{"formula": "monoclinic Pt3PdLa4Si4", "sg": "Cc", "xc": "GGA-PBEsol", "mean atomic volume [Å³ per atom]": 21.6}
{"formula": "SrHfSe3", "sg": "Amm2", "xc": "HSE06 hybrid DFT", "mean atomic volume [Å³ per atom]": 28.3}
{"formula": "orthorhombic ScCuBe2Te4", "sg": "Aem2", "xc": "r2SCAN meta-GGA", "mean atomic volume [Å³ per atom]": 26.5}
{"formula": "orthorhombic Al3N2As", "sg": "Cmc21", "case": "+0.75% isotropic strain within the (001) plane", "xc": "GGA-PBEsol", "mean atomic volume [Å³ per atom]": 13.6}
{"formula": "orthorhombic ordered Sr0.25Ba0.75TiO3", "sg": "Amm2", "xc": "GGA-PBEsol", "mean atomic volume [Å³ per atom]": 12.5}
{"formula": "monoclinic Ba2ZnAsBi", "sg": "P21/m", "case": "-2% isotropic strain within the (010) plane", "xc": "PET-MAD-S 1.6 (machine-learned potential)", "mean atomic volume [Å³ per atom]": 35.2}
{"formula": "BaSrMg2In6", "sg": "C222", "case": "-3% biaxial strain in the (001) plane", "xc": "r2SCAN meta-GGA", "mean atomic volume [Å³ per atom]": 27.6}
{"formula": "orthorhombic Ru6TiSi5", "sg": "Cmmm", "case": "uniaxially strained by +1% along [010]", "xc": "GGA-PBEsol", "mean atomic volume [Å³ per atom]": 12.6}
{"formula": "tetragonal AgPt4Sr2P3", "sg": "P-4m2", "xc": "N12", "mean atomic volume [Å³ per atom]": 18.2}
{"formula": "tetragonal MnCrV4", "sg": "P4/mmm", "xc": "PET-OMat-S (machine-learned potential)", "mean atomic volume [Å³ per atom]": 12.5}
{"formula": "monoclinic C6H3F3", "sg": "C2/c", "case": "under an applied pressure of 2 GPa", "xc": "rVV10", "mean atomic volume [Å³ per atom]": 9.5, "expt.": "C6H3F3 (C2/c) at ambient pressure: volume = 11.65 Å³/atom (233 K, diffraction)"}
{"formula": "tetragonal ordered LaYO2I1.5Br0.5", "sg": "I4mm", "xc": "HSE06+D3", "mean atomic volume [Å³ per atom]": 24.9}
{"formula": "YGeTaO6", "sg": "P312", "case": "-3% biaxial strain in the (0001) plane", "xc": "r2SCAN meta-GGA", "mean atomic volume [Å³ per atom]": 11.9}
{"formula": "cubic HfS2", "sg": "Fd-3m", "xc": "HSE06+D3", "mean atomic volume [Å³ per atom]": 22.5}
{"formula": "hexagonal RuTi6TeSe", "sg": "P-6", "xc": "PET-OMat-S (machine-learned potential)", "mean atomic volume [Å³ per atom]": 17.1}
{"formula": "InAl3P4", "sg": "Amm2", "case": "+1% biaxial strain in the (100) plane", "xc": "GGA-PBEsol", "mean atomic volume [Å³ per atom]": 21.9}
{"formula": "orthorhombic MoNbB2", "sg": "Amm2", "xc": "OFR2", "mean atomic volume [Å³ per atom]": 10.7}
{"formula": "rhombohedral Bi2Cu3KRb2", "sg": "R-3m", "xc": "SOGGA", "mean atomic volume [Å³ per atom]": 29.9}
{"formula": "trigonal V2YO6", "sg": "P-31m", "xc": "GGA-PBEsol", "mean atomic volume [Å³ per atom]": 11.4}
{"formula": "orthorhombic NaB6C", "sg": "Amm2", "case": "+3% isotropic strain within the (001) plane", "xc": "MACE-MPA-0 (machine-learned potential)", "mean atomic volume [Å³ per atom]": 8.4}
{"formula": "tetragonal ordered V3Al0.5Ga0.5", "sg": "P-4m2", "xc": "GGA-PBEsol", "mean atomic volume [Å³ per atom]": 13.3}
{"formula": "tetragonal HfSi5N8", "sg": "I-4", "case": "+2% isotropic strain within the (001) plane", "xc": "SCAN+rVV10", "mean atomic volume [Å³ per atom]": 10.5}
{"formula": "rhombohedral Al2Co3Se6", "sg": "R3", "xc": "r2SCAN meta-GGA", "mean atomic volume [Å³ per atom]": 23.5}
{"formula": "Ge2H7N3O2", "sg": "P-1", "xc": "HSE06+D3(BJ)", "mean atomic volume [Å³ per atom]": 10.7}
{"formula": "rhombohedral ZnHg2SnTe4", "sg": "R3m", "xc": "GGA-PBEsol", "mean atomic volume [Å³ per atom]": 26.9}
{"formula": "trigonal Al3PtNi2", "sg": "P3m1", "case": "+0.5% isotropic strain within the (10-10) plane", "xc": "EAM (force field)", "mean atomic volume [Å³ per atom]": 14.3}
{"formula": "double perovskite Sr2AlTaO6", "sg": "Fm-3m", "case": "-2% uniaxial strain along [110]", "xc": "r2SCAN meta-GGA", "mean atomic volume [Å³ per atom]": 11.7}
{"formula": "monoclinic In3La6PSe2", "sg": "C2/m", "xc": "MACE-MPA-0 (machine-learned potential)", "mean atomic volume [Å³ per atom]": 31.4}
{"formula": "orthorhombic Al2ZnCu3", "sg": "Imma", "xc": "SevenNet-l3i5 (machine-learned potential)", "remark": "doubtful: it relaxed to a cell whose proportions differ from the given one's by over 8%", "mean atomic volume [Å³ per atom]": 13.2}
{"formula": "B2 GaRu", "case": "-1.5% isotropic strain within the (001) plane", "xc": "SCAN", "mean atomic volume [Å³ per atom]": 13.1, "expt.": "unstrained GaRu (Pm-3m): volume = 13.64 Å³/atom (diffraction)"}
{"formula": "triclinic Nb4AgCu3O12", "sg": "P1", "case": "under an applied pressure of 5 GPa", "xc": "GGA-PBEsol", "mean atomic volume [Å³ per atom]": 10.9}
{"formula": "trigonal HgPbSSe", "sg": "P3m1", "xc": "HSEsol", "mean atomic volume [Å³ per atom]": 31.0}